cubic NbCu<sub>2</sub>Al in Fm-3m / HSE06 / formation energy per atom -0.1 eV/atom
NdIrP in I41md / PBEsol / magnetization M 1.1 Bohr magnetons per atom
orthorhombic ZnGaSnBi<sub>3</sub> in Imm2 / r²SCAN / average DOS within approximately ±0.2 eV of the Fermi level 0.106 states/eV per atom / modulus of rigidity (Hill average) 19.16 GPa / E<sub>Hill</sub> 49.67 GPa / VRH Poisson's ratio 0.296 / longitudinal wave velocity of the polycrystalline aggregate 3.034 km s⁻¹ / isotropic aggregate V<sub>S</sub> 1.633 km s⁻¹
ZrAs2O6F2 in P-3m1, +2.4% uniaxial strain along [0001], other dimensions held / GW (G0W0@HSE06) / calculated direct band gap 7.457 eV
triclinic selenium monosulfide (SeS) in P1 / LDA / electron effective mass 0.78 m₀
trigonal TiTa<sub>2</sub>Nb<sub>6</sub> in P-31m / PBEsol / average DOS within approximately ±0.2 eV of the Fermi level 1.353 states/eV per atom
trigonal HfZr<sub>3</sub>Pb<sub>2</sub>As<sub>2</sub> in P3m1 / r²SCAN / elastic tensor component C<sub>33</sub> 146.4 GPa / elastic tensor component C<sub>44</sub> 90.14 GPa / VRH Poisson's ratio 0.361
L10 iron platinum in P4/mmm / WC / average DOS within approximately ±0.2 eV of the Fermi level 0.637 states/eV per atom / ⟨v<sub>F</sub>⟩ 5.056 10⁵ m/s / spin polarization P close to the Fermi level -36.50 % / maximum site-projected spin moment 2.821 μB / magneto-crystalline anisotropy energy per atom (positive values indicate an easy axis) 1.420 meV per atom / MAE per unit volume (positive for easy-axis anisotropy) 16.76 MJ/m³; vs experimental value: ordered moment 2.8 μB (for Fe, by neutron diffraction, on a bulk sample); FePt (L1_0, P4/mmm): magnetic anisotropy constant 7 MJ/m³ (K1)
monoclinic C<sub>2</sub>H<sub>8</sub>BrN in C2/m, on the lattice of C2H8IN / ωB97X / calculated direct band gap 10.43 eV
orthorhombic Re<sub>5</sub>In in Cmmm / PBEsol / atomic volume 15 Å^3/atom
tetragonal V<sub>8</sub>Ni in I4/mmm / r²SCAN / a-axis lattice constant 8.745 Å / lattice constant c 3.031 Å / mass density 6.680 g/cm3 / average nearest-neighbor distance ⟨d<sub>NN</sub>⟩ 2.546 Å
tetragonal Nb<sub>3</sub>C<sub>2</sub> in P4/mbm / WC / average DOS within approximately ±0.2 eV of the Fermi level 0.457 states/eV per atom
Cs2UO4 in Cmmm, +1% uniaxial strain along [100] / PBEsol+U / atomic volume 26 Å^3/atom
cubic YGaO<sub>3</sub> in Pm-3m / mBEEF / formation energy per atom -2.7 eV/atom
triclinic Pb<sub>2</sub>BiSbTe<sub>5</sub> in P1 / LDA / calculated direct band gap 0.600 eV
Ta2Co2AlAs in Ama2 / r²SCAN / atomic volume 15 Å^3/atom
tetragonal MgVIr<sub>4</sub>Ga<sub>2</sub> in P4/mmm / r²SCAN / atomic volume 14 Å^3/atom
tetragonal CdHg<sub>4</sub>S<sub>5</sub> in I-4 / r²SCAN / modulus of rigidity (Hill average) 15.11 GPa / E<sub>Hill</sub> 41.76 GPa / elastic tensor component C<sub>11</sub> 75.02 GPa / elastic tensor component C<sub>12</sub> 48.14 GPa / elastic tensor component C<sub>13</sub> 53.60 GPa / elastic tensor component C<sub>33</sub> 69.49 GPa
Sn3SSe5 in Cm / r²SCAN+rVV10 / calculated direct band gap 1.044 eV; vs experimental value: Sn3SSe5 (alloy, P-3m1): optical gap 1.41 eV (300 K, piezoreflectance)
tetragonal Cs<sub>2</sub>HI in P4/mbm / PBEsol / atomic volume 40 Å^3/atom
rhombohedral Co<sub>4</sub>Ag<sub>3</sub> in R-3m, +0.75% uniaxial strain along [11-20] / r²SCAN / lattice constant c 46.20 Å / mass density 9.668 g/cm3 / average nearest-neighbor distance ⟨d<sub>NN</sub>⟩ 2.510 Å / minimum distance from Ag to its nearest neighbors 2.677 Å / longest Ag–X distance (X = first-shell neighbor) 2.971 Å / mean strain normal to the load axis -0.254 %
trigonal PtCoNi in P3m1 / PBEsol / magnetization M 0.9 Bohr magnetons per atom
Ga2Al2BAs5 in P1, P1 order with 63% unlike pairs / MACE-MPA-0+D3(BJ) (machine-learned potential) / formation energy per atom -0.2 eV/atom
hexagonal Ni<sub>8</sub>AgIn<sub>3</sub> in P-6m2 / r²SCAN (remark: doubtful: it includes the strain energy of another functional's geometry) / formation energy per atom 0.1 eV/atom
L12 Au<sub>3</sub>Cu / r²SCAN / K<sub>0</sub> 155 GPa
cubic WNi<sub>4</sub>Al in F-43m / r²SCAN (remark: doubtful) / formation energy per atom -0.1 eV/atom
reidite (zirconium silicate) / LAK (remark: doubtful) / electron effective mass 3.88 m₀
monoclinic C<sub>7</sub>H<sub>8</sub>S in P2<sub>1</sub>, at 4 GPa / r²SCAN+rVV10 / harmonic mean of the directional hole effective masses 8.500 m₀
Ni2In3Bi in Fmm2 / PET-OMat-S (machine-learned potential) (remark: without LO-TO splitting) / top zone-centre optical mode 169 cm⁻¹
tetragonal YFeB in P4/nmm / r²SCAN (remark: doubtful: it relaxed to a cell whose proportions differ from the given one's by over 8%) / average DOS within approximately ±0.2 eV of the Fermi level 0.580 states/eV per atom / spin polarization P close to the Fermi level -27.07 % / maximum site-projected spin moment 1.848 μB
cubic K<sub>3</sub>WO<sub>4</sub>F in P-43m / HSEsol / calculated band gap E<sub>g</sub> 6.3 eV
tetragonal ZrCrAl<sub>6</sub> in P4/mmm / TASK / average DOS within approximately ±0.2 eV of the Fermi level 0.286 states/eV per atom / spin polarization P close to the Fermi level -32.99 % / maximum site-projected spin moment 3.252 μB